Ga2TeSe2 [P1]
functional: PET-OMat-S (machine-learned potential)
V/N: 28.7 Å³/atom
experiment: Ga2TeSe2 (I41md): volume = 28.26 Å³/atom (diffraction)

WZr4 [I4/m], cell parameters taken from Ta4W
functional: HSE06
density of states within about 0.2 eV of the Fermi energy: 0.831 states/eV per atom

InAuTi6 [Pm-3], at 1.5 GPa
functional: WC
remark: doubtful: the average over energy may be far from the value at the Fermi level itself, and can even change the other way
density of states within about 0.2 eV of the Fermi energy: 1.025 states/eV per atom

zincblende HfN
functional: MACE-MPA-0 (machine-learned potential)
bulk modulus B0: 176 GPa
experiment: HfN (rock salt, Fm-3m): bulk modulus = 306 GPa (from single-crystal elastic constants)

Nb4Mn3Fe [Pmmm]
functional: PET-OMat-S (machine-learned potential)
V/N: 14.5 Å³/atom

CuIrN4 [Cmmm]
functional: HSE06
V/N: 10.1 Å³/atom

Y2Co5P2 [P4/mmm], -1.5% biaxial strain in the (001) plane
functional: PBEsol+SOC
theoretical energy band gap: 0.00 eV

In2AgAsSe2 [I-4m2]
functional: MS0
V/N: 28.3 Å³/atom

Cu2CdSnSeTe3 [P1]
functional: PBEsol
energy relative to the ordered Cm structure: 2.028 meV per atom

alpha-SrSiO3 [C2/c]
functional: HSE06
theoretical energy band gap: 6.42 eV

Zn4In6Sr [P-6m2]
functional: vdW-DF-C09
V/N: 22.9 Å³/atom

SnCuPtSc [F-43m]
functional: r2SCAN
elastic stiffness coefficient c44: 65.84 GPa
Voigt-Reuss-Hill Poisson ratio ν_VRH: 0.403

Ge2ZrTiO6 [Pm]
functional: HSE06
E_f: -2.43 eV per atom

MgHfPtZn [P-42m]
functional: r2SCAN+SOC
remark: doubtful: it includes the strain energy of another functional's geometry
E_f: -0.64 eV per atom

AlIn3NAs3 [P3m1], biaxially strained by -1.2% in the (0001) plane
functional: r2SCAN
V/N: 23.2 Å³/atom

LaEuNi2O6 [P4/mmm]
functional: MACE-MPA-0 (machine-learned potential)
lowest optical phonon frequency at Γ (imaginary shown as negative): 11.04 cm^-1